With DFT (PBE), we obtain for 2H-WTe2 (P63/mmc) an average volume per atom of 28.2 Å³ per atom.
With DFT (PBE), we obtain for Cu3Mg2Si (R-3m) an average volume per atom of 14.4 Å³ per atom.
Calculations on AlBC (Cmcm) with DFT (PBE) yield a magnetic moment of 0.00 μB per atom.
Calculations on RbBiS2 (R-3m) with G0W0 with spin-orbit coupling yield a calculated band gap of 1.73 eV. As measured, RbBiS2 (R-3m) has a band gap of 1.36 eV (300 K, thermal gap).
With DFT (r2SCAN), we obtain for Pt2Ni2FeTh (Cmmm) an average volume per atom of 16.0 Å³ per atom.
Calculations on osarsite (OsAsS) (P21/c) with DFT (r2SCAN) yield a compression modulus of 184 GPa.
Calculations on TaTl8S (P-3m1) with r2SCAN+rVV10 yield a magnetic moment of 0.00 μB per atom.
Calculations on iron(II) oxide (I41/acd) with a study of an altermagnet's splitting in HSE06 (with r2SCAN+U's k-mesh correction) (remark: from a coarse k-mesh) yield an average altermagnetic splitting ⟨ΔE⟩ from HSE06 of 0.481 eV.
Calculations on Co2MnSe4 (Fd-3m) with DFT (r2SCAN) yield a max. atomic moment of 4.03 μ_B, a magnetization of 0.00 T and a magnetic energy difference ΔE = E_other − E_FM (lowest-energy other order) of -55 meV per magnetic atom.
With r2SCAN+U, we obtain for Ruddlesden–Popper Sr3V2O7 (I4/mmm) a calculated density of 5.24 g/cc and an energy relative to competing phases of -2 meV/atom.
With LAK, we obtain for K2P3 (Fmmm) a magnetic moment of 0.00 μB per atom.
Calculations on Cs2BeSiO4 (F-43m) with r2SCAN+rVV10 yield a compression modulus of 110 GPa.
With r2SCAN+rVV10, we obtain for Be2Mn3N (C2/m) an enthalpy of formation of -0.33 eV/atom.
Calculations on TiAlKO4 (I-4) with DFT (r2SCAN) yield a compression modulus of 39 GPa.
Calculations on MnLu2O4 (Fd-3m) with r2SCAN+U yield an average volume per atom of 13.9 Å³ per atom.
With DFT (PBE), we obtain for TlLiF2 (C2/c) a magnetic moment of 0.00 μB per atom.
With DFT (r2SCAN), we obtain for Mn2Tl5Rb2F11 (Amm2) a calculated density of 6.59 g/cc, an energy relative to competing phases of 55 meV/atom and a cohesion energy of 3.79 eV/atom.
With DFT (r2SCAN), we obtain for C40 niobium disilicide a calculated density of 5.67 g/cc, a cohesion energy of 5.79 eV/atom and an electronic DOS g(E_F) of 0.34 per eV per atom. Experiment gives NbSi2 (P6422) a density of 5.7 g/cm³ (hexagonal, 298 K).
With r2SCAN+U, we obtain for VTiMnO4 (P4122) a max. atomic moment of 4.02 μ_B and a magnetization of 0.00 T.
Calculations on FeTlI3 (Pnma) with r2SCAN+rVV10 yield an enthalpy of formation of -0.48 eV/atom.
Calculations on Hf3Ni3Sb4 (I-43d) (compare: mixture) with LDA against the same mixture yield an E(compound) − E(competing-phase mixture) in DFT-LDA of -2 meV/atom.
Calculations on BiRbO2 (R-3m) with DFT (r2SCAN) yield a magnetic moment of 0.00 μB per atom.
With r2SCAN+rVV10, we obtain for AlPt2KO6 (C2/m) a shear modulus G of 38 GPa and a modulus of elasticity of 96 GPa.
With DFT (PBE), we obtain for BaAsCl (Pnma) an enthalpy of formation of -1.70 eV/atom.